First-principles data

r²SCAN gives Ti6TaRe2 [I4/mmm] a formation energy from the elements of -0.2 eV per atom.

r2SCAN+rVV10 predicts that Ti2V4O9 (titanium vanadium oxide) [P-3c1] has a mean atomic volume of 10 Å³/atom.

r2SCAN+rVV10 gives GeNbTe6 [Pm] an elastic shear modulus of 16 GPa and a modulus of elasticity in tension of 41 GPa.

r2SCAN+rVV10 gives a neutral Sb vacancy in ScSb3Se6 [P21/m] (Sb-rich) an E_form of 1.1 eV.

HSE06 gives BaSr3Ti4O12 [P4/mmm] a formation energy from the elements of -3.3 eV per atom.

the RPA on parting layers (on PBEsol's orbitals, with r2SCAN+rVV10's spacing and relaxation) gives ZnSb2F8 [C2/m] an exfoliation energy in the random phase approximation of 17.6 meV/Å².

r²SCAN predicts that the (01-2) surface of Sr5Al10Si14O48 [P1] (remark: may be polar) has a surface energy of 1.4 J m⁻².

r2SCAN+rVV10 gives MgHgS2 (magnesium mercury sulfide) [P-4m2] a mean atomic volume of 24 Å³/atom.

r²SCAN gives the (111) surface of BaPdGe [P213] (remark: on the first side of (111), next to Pd) a dissociation barrier of adsorbed H2 (r2SCAN) of 0.02 eV and a DFT-r2SCAN transition-state energy for bond cleavage in H2 of -0.10 eV.

RPBE gives the (100) surface of ZrTe2 [Fd-3m] a RPBE ΔE_ads(*H) of 0.22 eV.

r²SCAN predicts that Al2AsP [P-4m2] has an elastic shear modulus of 48 GPa and a modulus of elasticity in tension of 121 GPa.

HSE06 predicts that ZnMoO4 [P-1] has a mean atomic volume of 15 Å³/atom. Experimentally, ZnMoO4 (P-1) has a volume of 14.27 Å³/atom (diffraction).

r²SCAN predicts that TiMoN2 (titanium molybdenum nitride) [P-6m2] has a density of 7.35 g/cm^3, an E_coh per atom of 6.05 eV per atom and an electronic DOS g(EF) of 0.443 per eV per atom.

HSE06 gives BiAuCl6 (bismuth gold chloride) [P-1] a calculated bandgap energy of 2.7 eV.

r2SCAN, against HSE06's band edges gives H_i in Ba2GeAs2 [P2_1/c] a donor energy level below the bottom of the conduction band of 0.51 eV, a depth of the defect's deepest level from the nearer band edge of 0.40 eV, an acceptor transition level relative to the valence band maximum of 0.58 eV and a H⁺ interstitial formation energy at the valence band edge of 0.92 eV.

r2SCAN+rVV10 gives a (11-21) slab of intermetallic Gd3Pt5 [P-62m] a surface energy of 1.6 J m⁻².

G0W0 with spin-orbit coupling predicts that Bi3InS6 (bismuth indium sulfide) [R3m] has a calculated bandgap energy of 0.9 eV.

r²SCAN predicts that La2Pt4B (lanthanum platinum boride) [C2/m] has a net spin moment of 0.0 Bohr magnetons per atom.

r²SCAN predicts that Zr3AlC4 [Pm-3m] has a mean atomic volume of 12 Å³/atom.

r²SCAN predicts that matlockite-type BaBrF [P4/nmm] has a density of 5.13 g/cm^3, a formation energy with respect to competing phases of -66 meV/atom and an E_coh per atom of 4.86 eV per atom. Measurements on it find a density of 4.96 g/cm³ (tetragonal).

r²SCAN predicts that Au2InAl [P21/m] has a formation energy from the elements of -0.3 eV per atom.

r²SCAN gives LaIn3S6 (lanthanum indium sulfide) [P2_1/m] a calculated bandgap energy of 1.5 eV.

band alignment in DD-RSH-CAM (as a correction to r2SCAN) gives a (112) slab of CuAu-ordered Ga2AsP (against: water) a conduction-band margin for HER at pH 7 from DD-RSH-CAM of 0.45 eV, a VBM depth below the O₂/H₂O level at pH 7 (DD-RSH-CAM) of 0.24 eV and a limiting driving force for water splitting at pH 7 (DD-RSH-CAM) of 0.24 eV.

r²SCAN predicts that the (201) surface of Hf3Ge2 [P4/mbm] has a work function of 4.3 eV.